DFT results

We ran r2SCAN on Ba2Ni5As7 [P-4m2] and found that its net spin moment is 0.0 μB/atom.
We ran r2SCAN on TiLiO$_2$ [I4$_1$/amd] and found that its net spin moment is 0.0 μB/atom.
When VWB3 [Cmcm] is calculated with PBE, the net spin moment is 0.0 μB/atom.
When Ca2V3S5 [P42/m] is calculated with r2SCAN, the net spin moment is 0.0 μB/atom.
When Sc$_2$AuCsS$_4$ [P$\bar{3}$m1] is calculated with r2SCAN, the net spin moment is 0.0 μB/atom.
In the lab, CrSb2 (I4/mcm) shows a saturation moment per atom of 0.4 μB (saturation moment). When marcasite-type chromium diantimonide is calculated with r2SCAN+rVV10, the net spin moment is 0.0 μB/atom.
We ran r2SCAN on AgLu$_2$ [I4/mmm] and found that its net spin moment is 0.0 μB/atom.
We ran r2SCAN on Pb$_2$P$_2$Se$_6$ (lead hexaselenohypodiphosphate) [P2$_1$/c] and found that its net spin moment is 0.0 μB/atom.
When Dy3Re2B10 [P2/m] is calculated with PBE (remark: 4f moments left out), the net spin moment is 0.0 μB/atom.
We ran r2SCANh on hexagonal LiZnSb [P63mc] and found that its net spin moment is 0.0 μB/atom.
We ran PBE on Na$_3$BO$_3$ (trisodium borate) [Cmcm] and found that its net spin moment is 0.0 μB/atom.
We ran r2SCAN on RuFe$_2$V [P4mm] and found that its net spin moment is 1.2 μB/atom.
When MnCaC [P4$_2$/mmc] is calculated with r2SCAN, the net spin moment is 0.0 μB/atom.
We ran r2SCAN+U on Cr2Si2O7 [C2/m] and found that its net spin moment is 0.0 μB/atom.
We ran r2SCAN on Zn$_2$BaLi$_2$O$_4$ [P4/m] and found that its net spin moment is 0.0 μB/atom.
We ran r2SCAN+U+rVV10 on V$_2$OBr$_4$ [C2/c] and found that its net spin moment is 0.0 μB/atom.
When AlPt$_2$KO$_6$ [C2/m] is calculated with r2SCAN+rVV10, the net spin moment is 0.0 μB/atom.
When Ni$_4$Ti$_5$ [P6$_3$/mcm] is calculated with r2SCAN, the net spin moment is 0.0 μB/atom.
When AgBa$_2$NaH$_6$ [Fm$\bar{3}$m] is calculated with r2SCAN, the net spin moment is 0.0 μB/atom.
When MnCuK$_2$Cl$_6$ [P4/mnc] is calculated with r2SCAN+U+rVV10, the net spin moment is 0.4 μB/atom.
We ran r2SCAN+rVV10 on PdPtAg2Cd4 [P4mm] and found that its net spin moment is 0.0 μB/atom.
We ran PBE on TlSrI3 [Cmcm] and found that its net spin moment is 0.0 μB/atom.
We ran r2SCAN+D4 on PtBr2 [C2/m] and found that its net spin moment is 0.0 μB/atom.
When Li2CaSiS4 [I-42m] is calculated with r2SCANh, the net spin moment is 0.0 μB/atom.